Simulation summary

3R-molybdenum(IV) sulfide (R3m)
functional: BEEF-vdW
V/N: 19.5 Å3/atom
experimental value: volume 17.73 Å³/atom (diffraction)

Ni3HgAl2 (P4/mmm)
functional: SevenNet-0 (machine-learned potential)
E_f: -0.43 eV atom⁻¹

PNBrCl (Cm), 1 + 1 superlattice
functional: PET-MAD-S 1.6+D3(BJ) (machine-learned potential)
highest zone-center phonon frequency of the computed cell: 1236 cm⁻¹

ZnGa2S4 (zinc gallium sulfide) (P-42m)
functional: HSE06
remark: doubtful: two programs disagree under PBEsol
average nearest-neighbor distance: 2.301 Å

La2Pd2Ag (Cmmm)
functional: r2SCAN
lattice parameter a: 4.207 Å
lattice constant b: 14.97 Å
lattice constant c: 3.898 Å
ρ_calc: 8.098 g/cc
average nearest-neighbor distance: 2.880 Å
mean nearest-neighbour (NN) distance of silver for a coordination number of 2: 2.819 Å

Cu2AuGaSe2S2 (P-42m), 2 + 2 superlattice
functional: r2SCAN
E_f: -0.35 eV atom⁻¹

monoclinic dicopper tin trisulfide
functional: TASK
remark: doubtful: so small a gap may close between the k-points
calculated energy gap: 0.09 eV

MoTe2F (R-3m)
functional: HSE06
remark: doubtful: it includes the strain energy of another functional's geometry
E_f: -0.33 eV atom⁻¹

CdTiAlGa (Pmmm), m/n superlattice, m = 3, n = 3
functional: PBEsol
DOS within ~0.4 eV of E_F: 0.393 states/eV per atom
polycrystalline Poisson's ratio ν (Hill average): 0.247
aggregate compressional wave velocity V_P: 5.423 km s⁻¹
transverse acoustic velocity v_T in polycrystalline form: 3.143 km s⁻¹
elastic-constant Debye temperature T_D: 408.6 K

ordered Na0.5Li0.5CaCl3 (R3), m/n superlattice, m = 1, n = 1
functional: r2SCAN
hole eff. mass (directional harmonic avg.): 1.437 mₑ

Mg2SiAl2 (P2/m)
functional: LDA
calculated energy gap: 0.00 eV

VSnO4 (Cmmm), m/n superlattice, m = 1, n = 1
functional: AM05
remark: doubtful: it includes the strain energy of another functional's geometry
E_f: -1.91 eV atom⁻¹